First-principles data

1. Cu2HgSnSe3Te (space group Cm): HISS+SOC (remark: doubtful) calculated band gap 0.5 eV
2. Ag₂MgSe₄Ti (space group I-4, #82): PBEsol+DMFT calculated band gap 1.1 eV
3. B1 BaSe: GW (G0W0 from r²SCAN) calculated band gap 3.3 eV; vs measured: band gap 3.7 eV
4. CSi₆Sn₃ (space group Imm2, #44): DFT (PBEsol) calculated band gap 0.0 eV
5. CdPb₂Sn₂Te₅ (space group P3m1, #156): r²SCANh calculated band gap 1.3 eV
6. AlLaSi (space group P-6m2, #187), on the lattice of LaAlGe: hybrid DFT (HSE06) calculated band gap 0.0 eV
7. CdMn₆V₃Zn₂ (space group Cmmm, #65): mBEEF (remark: doubtful) calculated band gap 0.0 eV
8. CdF₆Si (space group R-3, #148), +2% biaxial strain in the (10-10) plane, other dimensions held: hybrid DFT (HSE06) calculated band gap 7.4 eV
9. BeCd4Se5 (space group I-4): PBEsol+D3(BJ) calculated band gap 0.9 eV
10. AgRuVZn (space group F-43m, #216), on the lattice of VRuRhZn: optB88-vdW calculated band gap 0.0 eV
11. zircon LuO₄V: hybrid DFT (HSE06) calculated band gap 4.6 eV; vs measured: band gap 3.79 eV (normal-incidence reflectance maximum)
12. CNVW (space group P3m1, #156), -0.8% uniaxial strain along [11-20]: hybrid DFT (HSE06) calculated band gap 0.0 eV